First-principles data

compound, symmetry, method, volume [Å³ per atom], measured
BiNbO4, "P3121, trigonal", r²SCAN, 20.6, BiNbO4 (P-1): volume 13.55 Å³/atom (diffraction)